First-principles data

Zn6GaAl (space group Cmmm, no. 65), P4/mmm order
functional: DFT-PBEsol
volume: 14.8 Å³ per atom

BaPd2As2 (space group C2/m), at 3 GPa
functional: SOGGA
calculated band gap: 0.00 eV
experiment: BaPd2As2 (P4/mmm) at ambient pressure: band gap = 0 eV (a metal, no gap)

RbKPb2Bi2 (space group P3m1, no. 156)
functional: DFT-HSE06
calculated band gap: 0.41 eV

C4H7BrINS2 (space group Cc), at 12 GPa
functional: DFT (LDA)
calculated smallest direct gap: 2.014 eV

2H-LiTaS2
functional: DFT-PBEsol
remark: without LO-TO splitting
highest zone-center phonon frequency: 467 cm⁻¹

MgZn3O4 (space group Pm, no. 6), +1.5% uniaxial strain along [001]
functional: PET-OMat-S (machine-learned potential)
volume: 12.4 Å³ per atom

Ag3AuO6 (space group P1)
functional: DFT-r2SCAN
bulk modulus: 95 GPa

rocksaline MgWN2
functional: DFT-HSE06
calculated smallest direct gap: 2.461 eV
hole mass (harmonic mean over directions): 0.359 m_e

Mg2In3 (space group R-3m, no. 166)
functional: optB88-vdW
density of states within about 0.2 eV of the Fermi level: 0.366 states/eV per atom

MnPt5Sb (space group P4/mmm, no. 123), on the lattice of MnCu5Sb
functional: DFT (LDA)
remark: doubtful
magnetocrystalline anisotropy (positive for an easy axis): 0.181 meV/atom
magnetocrystalline anisotropy per volume (positive for an easy axis): 2.134 MJ/m³

BaSnO3 (space group P4/mmm), on the lattice of BaTiO3
functional: DFT-HSE06
calculated band gap: 4.05 eV
experiment: unstrained BaSnO3 (perovskite, Pm-3m): band gap = 3.1 eV

Yb2O2S (space group P-3m1, no. 164), at 3 GPa
functional: DFT-r2SCAN
volume: 15.0 Å³ per atom

Rb2NaFeH6 (space group P-3m1, no. 164)
functional: BEEF-vdW
elastic constant C44: 3.34 GPa
largest spin moment on one atom: 1.105 μB

ZrP2O6H2 (space group P-3m1), on the lattice of ZrP2O6F2
functional: r2SCAN+D3(BJ)
mean distance to the nearest neighbour: 1.524 Å
mean distance from the H site to its first shell of neighbours: 1.392 Å

PtS (space group P4_2/mmc, no. 131), +0.75% biaxial strain in the (001) plane
functional: DFT-r2SCAN
mean electron effective mass: 1.05 electron masses

Sr6N2BiSb (space group Fm-3m)
functional: DFT-r2SCAN
lattice constant a: 10.42 Å
density: 5.186 g/cm³
mean distance to the nearest neighbour: 2.822 Å

VSi4C4Sn (space group Cm, no. 8)
functional: SevenNet-0 (machine-learned potential)
bulk modulus: 165 GPa

Co3NiCu2 (space group Amm2)
functional: DFT-PBEsol
lattice constant a: 3.513 Å
lattice constant b: 3.504 Å
lattice constant c: 10.46 Å
density: 9.347 g/cm³
mean distance to the nearest neighbour: 2.436 Å

Mg3Hg2S5 (space group I-4m2), on the lattice of Mg3Hg2Se5
functional: PET-MAD-S 1.6 (machine-learned potential)
elastic constant C44: 26.83 GPa
Poisson's ratio (Hill average): 0.230
longitudinal speed of sound in a polycrystal: 3.854 km/s
transverse speed of sound in a polycrystal: 2.282 km/s
elastic Debye temperature: 248.7 K

RuAl2 (space group I4/mmm), -0.75% biaxial strain in the (100) plane
functional: PBEsol+DMFT
largest lasting moment of a d shell in the paramagnet: 0.053 μB
largest instantaneous moment of a d shell: 1.379 μB
mass enhancement of the quasiparticles: 1.099

C18H8N4O2 (space group C2/m, no. 12), -1% uniaxial strain along [100]
functional: r2SCAN+D3(BJ)
calculated band gap: 1.73 eV

Mn4Pt5 (space group I4/mmm)
functional: DFT-PBEsol
remark: not the ground state
volume: 14.4 Å³ per atom

AgLi2InF6 (space group R3)
functional: DFT-r2SCAN
formation energy: -2.62 eV per atom

CdIn2SiO6 (space group R3), +4.5% uniaxial strain along [0001]
functional: optB88-vdW
calculated smallest direct gap: 1.200 eV

CoPt6Al (space group P4/mmm, no. 123)
functional: PET-OMat-S (machine-learned potential)
volume: 14.9 Å³ per atom

Ce2Pt4ZnSn3 (space group P-4m2, no. 115), -1.5% biaxial strain in the (110) plane
functional: SOGGA11
density of states within about 0.2 eV of the Fermi level: 1.940 states/eV per atom
spin polarisation near the Fermi level: 61.17 %
largest spin moment on one atom: 0.674 μB

Ti3VC2P2 (space group P-3m1, no. 164)
functional: DFT-PBEsol
volume: 11.8 Å³ per atom

CsCoS2 (space group Immm, no. 71), -2.25% biaxial strain in the (100) plane
functional: DFT-HSE06
remark: doubtful: the run may have ended in a false, metastable or unconverged electronic or spin state
net magnetic moment: 0.25 μB per atom

TiGa7 (space group Fm-3m, no. 225)
functional: DFT-r2SCAN
density of states within about 0.2 eV of the Fermi level: 0.497 states/eV per atom

Al7GaP2As6 (space group Pmm2, no. 25)
functional: GFN1-xTB (tight binding)
remark: without LO-TO splitting
highest zone-center phonon frequency: 416 cm⁻¹

C12H24MnN6O2S4 (space group P2_1/c, no. 14), at 2 GPa
functional: Hartree-Fock
net magnetic moment: 0.10 μB per atom

Na2Ni3O4 (space group Immm, no. 71)
functional: DFT-PBEsol
formation energy: -1.09 eV per atom